Simulation summary

- orthorhombic GaAl₂N₃ (Immm), +1.6% [100] uniaxial strain, lateral dimensions fixed: r2SCAN me* 0.38 m₀
- tetragonal strontium hafnate (P4mm), at 10 GPa: PBEsol cell volume per atom 13.2 Å3/atom
- cubic FeIrPt₂ (Fm3̄m): SevenNet-0 (machine-learned potential) cell volume per atom 14.6 Å3/atom
- orthorhombic NbTi₂SnO₈ (Imm2): WC ΔEf -2.68 eV/atom
- monoclinic MgZnSi₂O₆ (Cm), under uniaxial strain of -1% in the [010] direction: optB88-vdW me* 0.39 m₀
- B2 CoGa (Pm3̄m): r2SCAN cell volume per atom 11.5 Å3/atom [expt.: volume 11.98 Å³/atom (diffraction)]
- hexagonal CoZn (P6/mmm), NM calculation: PBE energy relative to the ferromagnetically initialized state 172.0 meV per Co atom
- cubic V₆FeGe (Pm3̄): PBE density 6.882 g cm⁻³, mean nearest-neighbour distance 2.378 Å, a 4.714 Å, mean bond length between the Fe site and its 12 nearest neighbours 2.621 Å